First-principles data

At the GGA-PBEsol level, the point defect Ga<sub>Al</sub> (next to 4 Pt) in orthorhombic Pt<sub>3</sub>CuAl<sub>8</sub> [Cmmm] (1/16 substitution) shows a lattice constant a of 8.306 Å, a lattice constant b of 11.75 Å, a lattice constant c of 4.144 Å, a mean distance from the doped site to its 4 nearest neighbours of 2.555 Å and a change in volume per atom of 0.083 %. According to GGA-PBE, Mg3Zn2O5 [C2/m] has a lattice constant a of 10.06 Å, a lattice constant b of 3.032 Å, a lattice constant c of 7.417 Å, a density of 4.787 g/cm³, a mean distance to the nearest neighbour of 2.130 Å and a β of the conventional cell of 119.5 °. At the GGA-PBE level, monoclinic In<sub>2</sub>AlPAs<sub>2</sub> [Cm] shows a lattice constant a of 13.92 Å, a lattice constant b of 4.210 Å, a lattice constant c of 5.957 Å and a β of the conventional cell of 115.2 °. At the PBE+D3(BJ) level, the point defect Ge<sub>Sb</sub> (site 2 of 2) in trigonal PbBi<sub>2</sub>Sb<sub>2</sub>Te<sub>7</sub> [P3m1] (1/6 substitution) shows a lattice constant a of 4.339 Å, a lattice constant c of 23.65 Å, a mean distance from the doped site to its 6 nearest neighbours of 3.063 Å and a change in volume per atom of -0.773 %. According to GGA-PBEsol, the point defect In<sub>Zr</sub> in tetragonal BaSrHfZrO<sub>6</sub> [P4/mmm] (1/4 substitution) has a lattice constant a of 4.146 Å, a lattice constant c of 16.63 Å, a mean distance from the doped site to its 6 nearest neighbours of 2.122 Å and a change in volume per atom of 0.513 %. At the GGA-PBEsol level, As substituting for Sb (next to 2 Ga and 2 In) in InGaSb2 [P1] (1 in 18) shows a lattice constant a of 6.293 Å, a lattice constant b of 7.697 Å, a lattice constant c of 8.897 Å, a mean distance from the doped site to its 4 nearest neighbours of 2.584 Å and a change in volume per atom of -1.189 %. At the GGA-PBEsol level, C substituting for N (site 4 of 6) in InAl5N6 [P3m1] (5.56% C) shows a lattice constant a of 3.194 Å, a lattice constant c of 15.42 Å, a mean distance from the doped site to its 4 nearest neighbours of 1.972 Å and a change in volume per atom of 0.958 %. At the GGA-PBEsol level, the point defect Al<sub>Zn</sub> (site 2 of 3) in monoclinic Mg<sub>2</sub>Zn<sub>3</sub>O<sub>5</sub> [Cm] (dopant: Al, 11.1%) shows a lattice constant a of 10.67 Å, a lattice constant b of 3.238 Å, a lattice constant c of 7.900 Å, a mean distance from the doped site to its 4 nearest neighbours of 1.800 Å and a change in volume per atom of 0.039 %. In the lab, InSe (P-6m2) shows a = 4.005, c = 16.64 Å (X-ray diffraction). In the lab, InSe (phase not stated) shows a density of 5.55 g/cm³. At the PBE+D3(BJ) level, epsilon-InSe [P-6m2] shows a lattice constant a of 4.032 Å, a lattice constant c of 16.58 Å, a density of 5.513 g/cm³, a mean distance to the nearest neighbour of 2.659 Å and a mean spacing of the layers of 8.291 Å. At the GGA-PBE level, monoclinic SiGe [Pm] shows a lattice constant a of 6.855 Å, a lattice constant b of 3.965 Å, a lattice constant c of 9.693 Å and a β of the conventional cell of 90.06 °. According to GGA-PBEsol, rhombohedral Hf<sub>4</sub>ZrN<sub>5</sub> [R-3m] has a lattice constant a of 3.180 Å and a lattice constant c of 39.12 Å. According to GGA-PBEsol, orthorhombic HfTiGe<sub>2</sub>Si<sub>2</sub> [F222] has a lattice constant a of 4.990 Å, a lattice constant b of 8.542 Å and a lattice constant c of 8.831 Å. According to r²SCAN, Hf2Ti2NbN5 [Imm2] has a lattice constant a of 3.106 Å, a lattice constant b of 4.407 Å, a lattice constant c of 15.58 Å, a density of 9.585 g/cm³, a mean distance to the nearest neighbour of 2.178 Å and a mean distance from N to its 6 nearest neighbours of 2.202 Å. According to r²SCAN, the point defect W<sub>Mo</sub> in cubic Mo [Im-3m] (dopant: W, 3.12%) has a lattice constant a of 3.151 Å, a mean distance from the doped site to its 8 nearest neighbours of 2.731 Å and a change in volume per atom of 0.007 %. According to GGA-PBEsol, an atomically thin sheet of C (at an in-plane biaxial strain of +1.5%) has a lattice constant a of 2.498 Å and a height between the outermost atoms of 0.000 Å. At the GGA-PBEsol level, trigonal Ga<sub>2</sub>PAs [P3m1] shows a lattice constant a of 3.909 Å and a lattice constant c of 6.447 Å. According to GGA-PBE, the point defect Te<sub>Sb</sub> in orthorhombic InGaPSb [Pmm2] (dopant: Te, 12.5%) has a lattice constant a of 4.306 Å, a lattice constant b of 4.298 Å, a lattice constant c of 6.129 Å, a mean distance from the doped site to its 4 nearest neighbours of 2.837 Å and a change in volume per atom of 0.889 %. According to r²SCAN, the point defect Bi<sub>Sn</sub> in hexagonal SnGe<sub>3</sub> [P-6m2] (dopant: Bi, 12.5%) has a lattice constant a of 4.194 Å, a lattice constant c of 13.73 Å, a mean distance from the doped site to its 4 nearest neighbours of 2.783 Å and a change in volume per atom of 1.282 %. According to r²SCAN, the point defect In<sub>Zn</sub> (3-fold site) in rhombohedral Zn<sub>2</sub>SnSiO<sub>6</sub> [R3] (1/8 substitution) has a lattice constant a of 5.109 Å, a lattice constant c of 13.85 Å, a mean distance from the doped site to its 3 nearest neighbours of 2.102 Å and a change in volume per atom of 2.982 %. According to GGA-PBE, C substituting for N (site 2 of 4) in Sc2AlN3 [P2/m] (16.7% C) has a lattice constant a of 5.427 Å, a lattice constant b of 3.124 Å, a lattice constant c of 7.678 Å, a mean distance from the doped site to its 6 nearest neighbours of 2.223 Å and a change in volume per atom of 2.055 %. At the r²SCAN level, hexagonal InAu<sub>2</sub>Bi [P-6m2] shows a lattice constant a of 4.440 Å and a lattice constant c of 5.650 Å. Measurements on unstrained Th2SbN2 ((Na,Bi)2O2Cl type, I4/mmm) find a = 4.049, c = 13.57 Å. According to GGA-PBEsol, tetragonal Th<sub>2</sub>SbN<sub>2</sub> [I4/mmm] (biaxially strained by -2% in the (001) plane) has a lattice constant a of 3.930 Å and a lattice constant c of 13.87 Å. At the GGA-PBE level, hexagonal MoRu [P-6m2] shows a lattice constant a of 2.766 Å, a lattice constant c of 4.443 Å, a density of 11.11 g/cm³, a mean distance to the nearest neighbour of 2.736 Å and a shortest distance between two atoms of 2.736 Å. At the GGA-PBEsol level, tetragonal Co<sub>2</sub>NiAl [I4/mmm] shows a lattice constant a of 3.525 Å and a lattice constant c of 7.033 Å.